First-principles data

Within PBEsol, CsLaNb2O7 (space group P4/mmm) (+2.25% uniaxial deformation along [001]) is found to have a lattice constant a of 3.863 Å, a lattice constant c of 11.50 Å, a density of 5.511 g/cm³, a mean distance to the nearest neighbour of 2.105 Å, a shortest distance from La to its first shell of neighbours of 2.674 Å and a longest distance from La to its first shell of neighbours of 2.732 Å. In the lab, unstrained CsLaNb2O7 (P4/mmm) shows a = 3.908, c = 11.16 Å (296 K, diffraction).

Within r2SCAN, ordered PbS0.375Se0.625 (space group Pmmm) is found to have an energy of formation of -0.7 eV per atom.

A 2D slab of Sn3Se5S (in-plane εxx = εyy = -1%) was studied in PBE, where its hole mass (harmonic mean over directions) equals 0.406 m_e, its energy relative to the unstrained cell equals 2.337 meV/atom and its mean in-plane stress, positive in tension equals -0.800 N/m.

Nb6CoCu (space group Pm-3) (+1.6% uniaxial deformation along [001]) was studied in SevenNet-l3i5 (machine-learned potential), where its volume equals 17 Å³ per atom.

Within PBEsol, γ-titanium aluminide (+2% uniaxial deformation along [100]) (remark: without LO-TO splitting) is found to have a top optical phonon of 310 cm⁻¹.

Within PBEsol, GeSi2O6 (space group C222) (-1% biaxial strain parallel to (100)) is found to have a lattice constant a of 5.194 Å, a lattice constant b of 8.958 Å, a lattice constant c of 5.612 Å, a density of 2.859 g/cm³, a mean distance to the nearest neighbour of 1.628 Å and a shortest distance from O to its first shell of neighbours of 1.613 Å.

Sr2MnBiO6 (space group Fm-3m) was studied in PBEsol, where its energy of formation equals -2.1 eV per atom.

ordered KTa0.5Nb0.5O3 (space group P-31c) was studied in PW91 (remark: doubtful: it includes the strain energy of another functional's geometry), where its energy of formation equals -2.7 eV per atom.